ordered SnS0.25Se1.75 (Pm, No. 6) by PBE+D3(BJ) => density of states within about 0.4 eV of the Fermi level 0.227 states/eV per atom
Cd2AsBr (P3m1, No. 156) by PBE+D3(BJ) => density of states within about 0.4 eV of the Fermi level 0.309 states/eV per atom
InAu (P3m1, No. 156), (0001) in-plane biaxial strain of -2% by PBE+D3 => density of states within about 0.4 eV of the Fermi level 0.338 states/eV per atom
Nb5TiC3N3 (Cm, No. 8), biaxially strained by -2.4% in the (010) plane, cell otherwise fixed by PBE => density of states within about 0.4 eV of the Fermi level 0.376 states/eV per atom, energy relative to the unstrained cell 28.91 meV/atom, mean in-plane stress, positive in tension -18.73 GPa
Mo3TaN2 (C2/m, No. 12) by PBEsol => density of states within about 0.4 eV of the Fermi level 0.511 states/eV per atom
ordered WGe0.25Si1.75 (Pm, No. 6), strained +5.4% in shear between [100] and [010] by LDA => density of states within about 0.4 eV of the Fermi level 0.167 states/eV per atom
Ta4W4SiCN4 (C222) by PBEsol => density of states within about 0.4 eV of the Fermi level 0.450 states/eV per atom
ferberite (WFeO4) (P2/c, No. 13), antiferromagnetic order between adjacent (001) planes by PBE (remark: doubtful) => density of states within about 0.4 eV of the Fermi level 0.528 states/eV per atom
AlFeCo2 (Cmmm, No. 65), Cmmm-ordered, unlike-pair fraction 50% by LDA => density of states within about 0.4 eV of the Fermi level 0.485 states/eV per atom, spin polarisation near the Fermi level -3.20 %, largest spin moment on one atom 2.866 μB; vs observed: CoFe0.5Al0.5 (Pm-3m): ordered moment 2.68 μB (film, 10 nm, for Fe, 300 K, XMCD sum rules)
Fe2PS5 (Imma, No. 74) by PBEsol+U => density of states within about 0.4 eV of the Fermi level 0.373 states/eV per atom, spin polarisation near the Fermi level -11.53 %, largest spin moment on one atom 3.158 μB
W2MoS9 (Cmmm), at 2 GPa by LDA => density of states within about 0.4 eV of the Fermi level 0.623 states/eV per atom
TaSeTe (P3m1, No. 156) by PBE+D3(BJ) => density of states within about 0.4 eV of the Fermi level 0.713 states/eV per atom